Simulation summary

Al5C3N (P6_3mc, No. 186) (+3% biaxial (10-10) strain at constant perpendicular cell length) was studied in evGW0@r2SCAN, where its theoretical band gap equals 1.47 eV. Experiment gives unstrained Al5C3N (alloy, P63/mmc) a band gap of 2.2 eV.
Within PBEsol+SOC, Al4CuPd2 (P4/mmm, No. 123) is found to have a density of electronic states g(E) within roughly 0.2 eV on either side of the Fermi level of 0.284 states/eV per atom.